Simulation summary

crystal & space group & system & method & remark & result & measured \\
\hline
NbPt$_2$ & Immm & - & PBEsol & - & transverse wave speed c$_T$ in a polycrystalline solid 2.685 km s⁻¹; Debye temperature (elastic) 358.2 K & - \\
LiAuGe & P6$_3$/mmc & - & PBEsol & - & bulk modulus B$_0$ 79 GPa & - \\
AgPb & P4/mmm & - & PET-OMAD-S (machine-learned potential) & doubtful: the cell and its end members may not have kept one structure & ΔH$_{mix}$ from the Fm$\bar{3}$m end members Pb and Ag 118.0 meV per atom & - \\
A15 V3Au & Pm-3n & - & PBE & - & density of states N(E) averaged over approximately E$_F$ ± 0.2 eV 1.761 states/eV per atom & - \\
RbN3 & R-3m & - & PBEsol & - & mean atomic volume 23.1 Å³/atom & - \\
Ta$_3$HfC$_4$ & I4/mmm & - & PBEsol & - & lowest q = 0 optical phonon frequency ν$_{opt}$ (minus sign if imaginary) 117.6 cm⁻¹; ρ$_{ab}$ (phonon-limited, 300 K) 15.66 μΩ-cm; phonon contribution to the c-axis resistivity at 300 K 20.52 μΩ-cm; λ 0.648; electronic mean free path ℓ at 300 K 5.497 nm & - \\
WGeSi & I4mm & - & PBEsol & - & elastic constant C$_{13}$ 101.1 GPa; elastic constant C$_{33}$ 453.6 GPa; elastic constant C$_{44}$ 177.1 GPa; direction-averaged Drude plasma frequency 2.806 eV; intraband plasma frequency ω$_p$ (E ∥ ab) 2.624 eV; Drude ħω_p (c-axis component) 3.138 eV & - \\
AuCu3-type ScIn$_3$ & - & - & r²SCAN & - & mean atomic volume 22.7 Å³/atom & volume 22.18 Å³/atom (diffraction) \\
LiGa$_2$ & Fm$\bar{3}$m & at the lattice parameters of AuGa$_2$ & PW91 & - & density of states N(E) averaged over approximately E$_F$ ± 0.2 eV 0.449 states/eV per atom; mean Fermi velocity ⟨v$_F$⟩ 10.99 10⁵ m/s; elastic constant C$_{11}$ 21.49 GPa; elastic constant C$_{12}$ 22.47 GPa; elastic constant C$_{44}$ -1.97 GPa & - \\
CdZnO2 & I41/amd & on the lattice of MgZnO2 & r²SCAN & - & mean NN distance 2.001 Å; mean distance d$_{avg}$ of the 6 nearest atoms from the Cd site 2.180 Å & - \\
Li2CN2 & I4/mmm & at 9 GPa & PBEsol & - & hole eff. mass (directional harmonic avg.) 0.980 m0; elastic constant C$_{11}$ 84.85 GPa; elastic constant C$_{12}$ 71.68 GPa; elastic constant C$_{13}$ 83.49 GPa; elastic constant C$_{33}$ 223.9 GPa & - \\
indium mononitride (InN) & - & - & PBEsol & - & elastic constant C$_{44}$ 48.27 GPa; ν$_{VRH}$ 0.324; theoretical Vickers hardness (H$_v$, empirical model) 8.201 GPa; isotropic aggregate V$_P$ 5.478 km s⁻¹; transverse wave speed c$_T$ in a polycrystalline solid 2.796 km s⁻¹; Debye temperature (elastic) 374.9 K & Vickers hardness 11.2 GPa, Debye temperature 660 K (298 K); InN (P63mc): C44 55 GPa (film, grazing-incidence inelastic x-ray scattering) \\
rocksalt magnesium monosulfide & - & ε_[001] = +3%, uniaxial & PBEsol & - & bulk modulus B$_0$ 72 GPa & MgS (Fm-3m): bulk modulus 78.9 GPa (powder, high-pressure equation of state) \\
graphite (carbon) & P6$_3$/mmc & biaxially strained by -1.2% in the (0001) plane & PBE+D2 & - & energy relative to the unstrained structure 9.923 meV per atom; average in-plane stress (tensile positive) -16.25 GPa & - \\
titanium disilicide (TiSi$_2$) & I4/mmm & - & LDA & - & density of states N(E) averaged over approximately E$_F$ ± 0.2 eV 0.770 states/eV per atom; mean Fermi velocity ⟨v$_F$⟩ 4.283 10⁵ m/s; energy relative to the Fddd phase 207.4 meV per atom & - \\
tetragonal lithium indate & - & - & PBEsol & - & calculated direct gap E$_g$,dir 2.538 eV & - \\